Simulation summary

crystal	space group	case	theory	theoretical Eg [eV]	observed
TiNb5N6	R32	-	r2SCAN	0.0	-
Sc₃AlN₄	No. 139	at 2.5 GPa	vdW-DF-C09	0.3	-
ZrTaAlC	No. 186	-	HSE06	0.0	-
N	C2/c	-2% uniaxial strain along [001]	revPBE0	10.4	N2 (Pa-3): optical gap = 8.5 eV (film, 6 K, VUV absorption)